Calculated properties

delta-Ni3Nb, (021) surface plane, nonmagnetic calculation by r²SCAN → surface energy 2.56 J/m2
ZnCu6Ge (space group P-6m2) by r²SCAN → density 8.91 g/cm³, energy above competing phases 10 meV/atom, cohesive energy 3.62 eV/atom, states at Fermi level 0.29 per eV per atom
K6Si2O7 (space group P2_1/c) by r²SCAN+rVV10, averaged at 300 K → mean hole mass 10.86 mₑ
In2CaO4 (space group Pnma) by a calculation of effective masses (r²SCAN on HSE06's structure, without spin-orbit coupling) → mean hole mass 4.34 mₑ, hole mass in the lightest direction 2.87 mₑ, hole mass in the heaviest direction 9.12 mₑ, density-of-states mass of the holes 14.06 mₑ, holes' distance to the next band at their edge 0.07 eV, holes' least distance to the next band, among the states near their edge 0.00 eV
LiNbO3-type SnMgO3 by r²SCAN → hole self-trapping energy 0.67 eV, depth of the self-trapped hole's level 1.85 eV, depth of the level of a hole self-trapped on O 1.85 eV
AlTi4CO2 (space group P6_3/mmc), (0001) surface plane by r²SCAN → surface energy 1.91 J/m2
Hf5N2 (space group C2/c), H interstitial by r²SCAN → binding energy of one added H atom 0.58 eV, volume that one added H atom takes up 0.8 Å³, change of the cell's net moment with one H atom added 0.00 μB
GdAgNa2Br6 (space group C2) by r²SCAN+rVV10 → shear modulus 9 GPa, Young's modulus 22 GPa
Aurivillius-phase SrBi2Ta2O9 (space group Cmc21) by r²SCAN+rVV10 → magnetic moment 0.00 μB/atom
chalcopyrite MgSiAs2, (102) surface plane by r²SCAN (remark: on (102), C next to Si, H to As and Si) → barrier to splitting gaseous CH4 in r2SCAN 1.355 eV, barrier to splitting adsorbed CH4 in r2SCAN 1.51 eV, transition-state energy for splitting CH4 in r2SCAN 1.35 eV
NbZr26Hf27N54 (space group P-1) by r²SCAN → magnetic moment 0.00 μB/atom
NiLaSb (space group P6_3/mmc), (10-12) surface plane, nonmagnetic calculation by r²SCAN → work function 3.09 eV
natisite-type VLi2SiO5 by r²SCAN → largest atomic moment 0.70 μB, magnetisation 0.00 T, lead of parallel spins over the best other order -1 meV per magnetic atom [experimental value: ordered moment = 0.55 μB (powder, for V, 1.5 K, polarised neutron diffraction)]
Bi2Se3O10 (space group C2/c) by r²SCAN → elongation of the equilibrium shape 1.67, flatness of the equilibrium shape 1.12, share of the equilibrium shape on its main form of face 33 %, mean surface energy of the equilibrium shape 0.324 J/m², formation energy of a 5 nm particle -0.969 eV per atom, sphericity of the equilibrium shape 0.88
Ba4Y2Cu7O15 (space group Cmmm) by r²SCAN → density 6.28 g/cm³, energy above competing phases 4 meV/atom, cohesive energy 5.05 eV/atom, states at Fermi level 0.18 per eV per atom
Cd8HgMg15Te8Se16 (space group P1), (11-1) surface plane by r²SCAN → surface energy 0.36 J/m2